Simulation summary

tetradymite-type Sb2SeTe2 (R-3m) by rev-vdW-DF2 -> volume per atom 32 Å³/atom [measured: volume 30.32 Å³/atom (302 K, diffraction)]
trigonal zirconium tungsten nitride ZrWN2 (P-3m1) by MACE-MPA-0 (machine-learned potential) -> volume per atom 11 Å³/atom
tetragonal tantalum titanium carbide TaTiC2 (P4/mmm) by PBE -> volume per atom 11 Å³/atom
Mg3Hg2ZnS6 (P3m1) by PBE+D4 -> volume per atom 23 Å³/atom